DFT results

Formula	Space group	Case	lab value	Theory	Remark	Result
LuW2B6	P6/mmm, No. 191	-	-	r²SCAN	-	ΔE_f -0.4 eV/atom
CaCuScS3	P21/m	-	-	HSEsol	-	mean atomic volume 19 Å³/atom
MoBeB	P63/mmc, No. 194	-	-	r²SCAN	-	bulk elastic modulus 263 GPa
LiRhH3	Pm-3m, No. 221	-	-	the learned potential PET-MAD, at its own relaxed structure and not DFT's	-	V_atom (MLIP) 7.88 Å³/atom; formation energy predicted by a machine-learning potential -0.343 eV/atom; energy relative to competing phases (MLIP) -29 meV per atom
Rb3BP2	C2/c, No. 15	-	-	r²SCAN	-	calculated band gap E_g 2.1 eV
LiHo(CN2)2	C2/m, No. 12	-	-	r2SCAN+rVV10	-	ΔE_f -0.9 eV/atom
Na2HgS2	C2/m	-	-	r2SCAN+rVV10	-	D_calc 4.29 g cm⁻³; decomposition energy ΔE_d (compound minus competing phases) 23 meV per atom; E_coh 2.73 eV/atom
CsCaScTe3	Cmcm, No. 63	-	-	GGA-PBE	-	ΔE_f -1.2 eV/atom
MgRuRhSb	P4/nmm, No. 129	-	-	r²SCAN	-	bulk elastic modulus 176 GPa
ScMn4Be8	I4/mmm	-	-	r²SCAN	-	D_calc 4.17 g cm⁻³; decomposition energy ΔE_d (compound minus competing phases) 78 meV per atom; E_coh 3.79 eV/atom; DOS at the Fermi level 0.50 per eV per atom
GaCrF6	R-3, No. 148	-	-	r2SCAN+U	-	maximum magnetic moment on an individual atom 2.42 Bohr magnetons; μ_0M_s 0.38 T; magnetic energy difference ΔE = E_other − E_FM (lowest-energy other order) 1 meV per magnetic atom
Na2Fe2TeSe3	C2, No. 5	-	-	r²SCAN	-	mean atomic volume 28 Å³/atom
Li2Mg(CO3)2	P-1, No. 2	-	-	an optimally tuned hybrid (PBE-based)	-	calculated E_g^dir − E_g (optimally tuned hybrid) 0.34 eV; tuned fraction of short-range exact exchange 37.3 %; mean-square spread of the Wannier orbital chosen for optimal tuning 1.52 Å²
K3PdH5	P4/mbm, No. 127	-	volume 17.83 Å³/atom (diffraction)	GGA-PBE	-	mean atomic volume 18 Å³/atom
Ca2VO4	Cmce, No. 64	-	-	r²SCAN	the magnetic order is undecided	maximum magnetic moment on an individual atom 0.76 Bohr magnetons; μ_0M_s 0.14 T; absolute DOS spin polarization at E_F 100 %; magnetic energy difference ΔE = E_other − E_FM (lowest-energy other order) 0.0 meV per magnetic atom
RbCrF3	P-62m, No. 189	-	-	r2SCAN+U	-	D_calc 3.60 g cm⁻³
MnCrO(AsO4)	C2/c, No. 15	-	-	r²SCAN	-	net magnetic moment μ 0.2 μ_B/atom
Hf3Co2Ni2Si4	Imm2, No. 44	-	-	r²SCAN	-	D_calc 9.70 g cm⁻³; decomposition energy ΔE_d (compound minus competing phases) 5 meV per atom; E_coh 5.95 eV/atom; DOS at the Fermi level 0.36 per eV per atom
Cs3Bi7	R3, No. 146	-	-	GGA-PBE	-	ΔE_f -0.2 eV/atom
MoTcF7	Cmmm, No. 65	-	-	r2SCAN+U	-	D_calc 4.25 g cm⁻³; decomposition energy ΔE_d (compound minus competing phases) 45 meV per atom
KNaBe2H6	I4/mmm, No. 139	-	-	r²SCAN	-	net magnetic moment μ 0.0 μ_B/atom
TaV4Mn5	I4/mmm	-	-	r²SCAN	-	ΔE_f -0.2 eV/atom
GdCl2	R3m	-	-	r2SCAN+rVV10	-	D_calc 4.86 g cm⁻³; decomposition energy ΔE_d (compound minus competing phases) -15 meV per atom; E_coh 4.73 eV/atom
HfNi3H4	Pmn21, No. 31	-	-	r²SCAN	-	D_calc 9.75 g cm⁻³; E_coh 3.96 eV/atom; DOS at the Fermi level 0.249 per eV per atom
In3GaBr4	Pmma, No. 51	-	-	r2SCAN+rVV10	-	net magnetic moment μ 0.0 μ_B/atom
CsAgSe	P63/mmc, No. 194	-	-	GGA-PBE	-	mean atomic volume 34 Å³/atom
LiTl3F6	Fm-3m	-	-	r²SCAN	-	calculated band gap E_g 3.5 eV
Cs3PdBr	Cmcm, No. 63	-	-	HSE	-	calculated band gap E_g 0.5 eV
Be2BCN	P63/mmc, No. 194	-	-	r²SCAN	-	ε_∞ (r2SCAN) 5.66
palladium(II) oxide chloride (Pd2OCl2)	I41/amd, No. 141	-	-	HSE	-	ΔE_f -0.6 eV/atom
Bi2B3O6(BO3)	C2, No. 5	-	-	HSE	-	calculated band gap E_g 5.4 eV
Ca13Ni2Zn3	Immm, No. 71	no spin	-	r²SCAN	-	D_calc 2.41 g cm⁻³; E_coh 2.34 eV/atom; DOS at the Fermi level 0.84 per eV per atom